Calculated properties

With SevenNet-0+D3(BJ) (machine-learned potential), we obtain for nitrosyl bromide (Pnma, No. 62) (remark: doubtful: it relaxed to a cell whose proportions differ from the given one's by over 8%) a volume of 24.1 Å³ per atom.

With SevenNet-l3i5 (machine-learned potential), we obtain for NiWSe4 (P2/c) (+1.5% uniaxial strain along [100]) a volume of 19.3 Å³ per atom.

Calculations on Zr2Ge (P4/nmm, No. 129) with DFT (PBEsol) yield a volume of 19.5 Å³ per atom.

With DFT (PBEsol), we obtain for Mg3Hg3Se4Te2 (P3m1, No. 156) (P = 2 GPa) a volume of 28.4 Å³ per atom.

Calculations on Ca3FeNb2O9 (P-3m1) (at 12 GPa) with r2SCAN meta-GGA (remark: doubtful) yield a volume of 11.6 Å³ per atom.

Calculations on ZrSi4C3Ge2 (Imm2, No. 44) with DFT-LDA yield a volume of 14.5 Å³ per atom.

Calculations on indium(III) nitride (F-43m, No. 216) (P = 10 GPa) with optB86b-vdW yield a volume of 14.8 Å³ per atom. In experiments on InN (P63mc) at ambient pressure, the volume is 15.39 Å³/atom (diffraction).

Calculations on ZrV3Co4Ge4 (Pm) with r2SCAN meta-GGA yield a volume of 13.3 Å³ per atom.

Calculations on AuSbAs (P213, No. 198) (P = 1 GPa) with PBEsol+SOC yield a volume of 21.9 Å³ per atom.

Calculations on LaMnO3 (Imma) with r2SCAN meta-GGA yield a volume of 12.0 Å³ per atom. Experiment gives LaMnO3 (Pnma) a volume of 12.24 Å³/atom (298 K, diffraction).

Calculations on Cd4GeSiO8 (P2/m, No. 10) with HSE06 hybrid DFT yield a volume of 11.2 Å³ per atom.

Calculations on Cs2LuInI6 (P4/mmm, No. 123) (P4/mmm-type order, 67% pairs of dissimilar atoms) with SevenNet-l3i5+D3(BJ) (machine-learned potential) yield a volume of 48.2 Å³ per atom.

With DFT (PBEsol), we obtain for Ga2AlAs3 (F222, No. 22) a volume of 18.3 Å³ per atom.

With OFR2, we obtain for MnFeGe (P63/mmc, No. 194) (P = 9 GPa) a volume of 11.3 Å³ per atom.

Calculations on Cd3Zn4SSe6 (Cm) with Stillinger-Weber (force field) yield a volume of 24.3 Å³ per atom.

With AM05, we obtain for metallic rhodium (-1% isotropic strain within the (110) plane) a volume of 13.2 Å³ per atom. Experimentally, unstrained Rh (Fm-3m) has a volume of 13.75 Å³/atom (diffraction).

Calculations on Mg5ZrTa3 (C2/m, No. 12) (C2/m-type order, 43% pairs of dissimilar atoms) with r2SCAN meta-GGA yield a volume of 20.6 Å³ per atom.

Calculations on gamma-CuTi-type TiAg ([110] axis strained uniaxially by -0.8%) with DFT (PBEsol) yield a volume of 16.6 Å³ per atom. Experiment gives unstrained TiAg (P4/mmm) a volume of 17.17 Å³/atom (diffraction).

With N12, we obtain for Zr3Pt (Cmcm, No. 63) a volume of 20.8 Å³ per atom.

Calculations on Bi8Te3 (R-3m, No. 166) ([0001] axis strained uniaxially by -3%) with GFN1-xTB (tight binding) yield a volume of 32.2 Å³ per atom.

With HSEsol, we obtain for HfTa2W8 (C2/m, No. 12) ([001] axis strained uniaxially by +1.5%) a volume of 16.3 Å³ per atom.

Calculations on ordered In0.6Ga0.4As (C2, No. 5) (+2.4% isotropic strain within the (100) plane) with PET-OMat-S (machine-learned potential) yield a volume of 27.9 Å³ per atom.

With MACE-MPA-0 (machine-learned potential), we obtain for half-Heusler ErNiSb (-1% isotropic strain within the (110) plane) a volume of 20.8 Å³ per atom. Experimentally, unstrained ErNiSb (F-43m) has a volume of 20.55 Å³/atom (diffraction).

With HSE06 hybrid DFT, we obtain for NbPt2 (Fd-3m, No. 227) a volume of 16.3 Å³ per atom. Experimentally, NbPt2 (Immm) has a volume of 15.60 Å³/atom (diffraction).